AlBP$_2$ [R3m], +2% uniaxial strain along [11-20], other dimensions held by PBEsol -> energy relative to the unstrained cell 3.554 meV/atom, uniaxial stress, positive in tension 3.700 GPa
ordered Mg$_{0.5}$Zn$_{0.5}$S$_{0.5}$Se$_{0.5}$ [P3m1], at 3 GPa by PBEsol -> electron effective mass 0.18 electron masses
half-Heusler TiCoSb by PBEsol -> volume 16 Å³ per atom
thortveitite-type Lu$_2$Si$_2$O$_7$ by HSE06@PBE -> calculated smallest direct gap 6.636 eV; vs observed: optical gap 7.15 eV (10 K, exciton peak in synchrotron VUV luminescence excitation)